How well do first-principles methods describe C4H16B10 (C2/c)?

Volume
- expt.: 8.89 Å³/atom (173 K, diffraction)
- calculated, r²SCAN+rVV10: 8.38 Å³/atom